{"compound": "rhombohedral Al7PAs6", "space_group": "R3m", "method": "PET-OMat-S (machine-learned potential)", "lowest optical phonon at the zone centre (negative if imaginary) [cm⁻¹]": 41.33, "mean lattice thermal conductivity at 300 K [W/(m K)]": 47.65, "lattice thermal conductivity across the c axis at 300 K [W/(m K)]": 52.10, "lattice thermal conductivity along the c axis at 300 K [W/(m K)]": 38.74, "mean lattice thermal conductivity at 300 K with a single isotope of each element [W/(m K)]": 47.65}
{"compound": "trigonal SnPAsO6", "space_group": "P312", "system": "cell parameters taken from SnVAsO6", "method": "MACE-MPA-0 (machine-learned potential)", "lowest optical phonon at the zone centre (negative if imaginary) [cm⁻¹]": 60.24}
{"compound": "orthorhombic Pd4Al3", "space_group": "Immm", "method": "r²SCAN+D3(BJ)", "density of states within about 0.4 eV of the Fermi level [states/eV per atom]": 0.347}
{"compound": "Fe2AlSi", "space_group": "P4/mmm", "system": "-2.4% biaxial strain in the (100) plane", "method": "PBEsol+DMFT", "largest lasting moment of a d shell in the paramagnet [μB]": 0.209, "largest instantaneous moment of a d shell [μB]": 1.580, "mass enhancement of the quasiparticles": 1.378}
{"compound": "monoclinic CsRb2InCl4", "space_group": "P2/m", "method": "PET-OMat-S (machine-learned potential)", "formation energy [eV per atom]": -1.8}
{"compound": "Ba2IrO3", "space_group": "Immm", "method": "GGA-PBEsol", "remark": "without LO-TO splitting", "highest zone-center phonon [cm⁻¹]": 730}
{"compound": "NS2O", "space_group": "P-1", "method": "rVV10", "formation energy [eV per atom]": -0.2}
{"compound": "trigonal Ta2Nb4C3", "space_group": "P-3m1", "method": "HSE", "density of states within about 0.2 eV of the Fermi level [states/eV per atom]": 0.205}
{"compound": "cubic TiIrCuGa", "space_group": "F-43m", "method": "MACE-MPA-0 (machine-learned potential)", "shear modulus (Hill average) [GPa]": 25.88, "Young's modulus (Hill average) [GPa]": 74.12, "elastic constant C11 [GPa]": 183.6, "elastic constant C12 [GPa]": 180.7, "elastic constant C44 [GPa]": 79.26, "Poisson's ratio (Hill average)": 0.432}
{"compound": "tetragonal InGa2P2As", "space_group": "I-4m2", "system": "at 6 GPa", "method": "r²SCAN", "volume [Å³ per atom]": 21}
{"compound": "monoclinic Al2SnGeSe3S", "space_group": "Cm", "method": "r²SCAN", "remark": "doubtful: the cell and its end members may not have kept one structure", "energy of mixing from Al2Sn2Se3S and Al2Ge2Se3S in the Fmm2 structure [meV/atom]": -1.880}
{"compound": "tetragonal ordered Ge0.75Si0.25", "space_group": "P-4m2", "system": "at 4 GPa", "method": "GGA-PBEsol", "volume [Å³ per atom]": 21}
{"compound": "Ta2Hf2Ru", "space_group": "I4/mmm", "method": "BLYP", "calculated band gap [eV]": 0.0}
{"compound": "AlB3N4", "space_group": "P-4m2", "method": "PET-OMat-S (machine-learned potential)", "formation energy [eV per atom]": -1.1}
{"compound": "orthorhombic Cs2CdS2", "space_group": "Ibam", "system": "biaxially strained by +0.8% in the (010) plane", "method": "HSE", "calculated smallest direct gap [eV]": 3.273}
{"compound": "trigonal ordered Ga0.5Al0.5N", "space_group": "P3m1", "system": "at 12 GPa", "method": "GW (G₀W₀@PBE)", "calculated smallest direct gap [eV]": 4.786}
{"compound": "rhombohedral GaAl2B2N5", "space_group": "R3m", "system": "biaxially strained by -0.75% in the (0001) plane", "method": "r²SCAN", "remark": "without LO-TO splitting", "highest zone-center phonon [cm⁻¹]": 1203}
{"compound": "K3AlP2", "space_group": "Ibam", "method": "r²SCAN", "remark": "doubtful", "static dielectric constant": 10}
{"compound": "rhombohedral SnGeBi2Se5", "space_group": "R3m", "method": "r²SCAN+rVV10", "remark": "doubtful: the gap is so narrow that the bands may be crossed or inverted", "calculated band gap [eV]": 0.1}
{"compound": "hexagonal NaSnAs", "space_group": "P63mc", "method": "PBEsol+D3(BJ)", "bulk modulus [GPa]": 34}
{"compound": "orthorhombic ordered Hf0.125Ti0.125Zr0.75", "space_group": "Cmmm", "system": "cell parameters taken from HfTiNb6", "method": "PBEsol+DMFT", "largest lasting moment of a d shell in the paramagnet [μB]": 0.227, "largest instantaneous moment of a d shell [μB]": 1.648, "mass enhancement of the quasiparticles": 1.042}
{"compound": "HgTe", "space_group": "P42/mnm", "method": "LDA", "highest zone-centre vibration of the computed cell [cm⁻¹]": 145.8}
{"compound": "orthorhombic SiO2", "space_group": "C2221", "system": "+4.5% [001] uniaxial strain, lateral dimensions fixed", "method": "GGA-PBEsol", "remark": "without LO-TO splitting", "highest zone-center phonon [cm⁻¹]": 1212, "experiment": "unstrained SiO2 (P42/mnm): highest zone-centre phonon = 966.2 cm⁻¹ (Raman)"}
{"compound": "tetragonal ordered Ta0.5Nb0.5C", "space_group": "I41/amd", "method": "GGA-PBEsol", "density of states within about 0.2 eV of the Fermi level [states/eV per atom]": 0.339, "shear modulus (Hill average) [GPa]": 230.7, "Young's modulus (Hill average) [GPa]": 562.4, "elastic constant C11 [GPa]": 769.1, "elastic constant C12 [GPa]": 109.1, "elastic constant C13 [GPa]": 121.2}
{"compound": "tetragonal CaYS2", "space_group": "P4/mmm", "method": "PET-MAD-S 1.6 (machine-learned potential)", "shear modulus (Hill average) [GPa]": 39.18, "Young's modulus (Hill average) [GPa]": 100.1, "elastic constant C11 [GPa]": 125.5, "elastic constant C12 [GPa]": 77.97, "elastic constant C13 [GPa]": 23.96, "elastic constant C33 [GPa]": 172.9}
{"compound": "rhombohedral RbOsF6", "space_group": "R-3m", "method": "HSE12", "calculated band gap [eV]": 4.4}
{"compound": "BaSr2NiSi2O8", "space_group": "P-3m1", "method": "HSE", "volume [Å³ per atom]": 13}
{"compound": "rhombohedral SrIrF6", "space_group": "R-3", "method": "r²SCAN", "remark": "doubtful: it relaxed to a cell whose proportions differ from the given one's by over 8%", "lowest optical phonon at the zone centre (negative if imaginary) [cm⁻¹]": 92.64}
{"compound": "orthorhombic InGa2N3", "space_group": "Imm2", "method": "B1WC", "calculated smallest direct gap [eV]": 1.756}
{"compound": "tetragonal TaTiSi2As2", "space_group": "P4mm", "method": "PET-OMAD-S (machine-learned potential)", "formation energy [eV per atom]": -0.7}
{"compound": "tetragonal ordered CdS0.5Te0.5", "space_group": "I41/amd", "method": "HSE", "density of states within about 0.4 eV of the Fermi level [states/eV per atom]": 0.143, "highest zone-centre vibration of the computed cell [cm⁻¹]": 252.6}
{"compound": "tetragonal Rh3CuTi4", "space_group": "P4/mmm", "method": "GGA-PBEsol", "remark": "without LO-TO splitting", "highest zone-center phonon [cm⁻¹]": 281}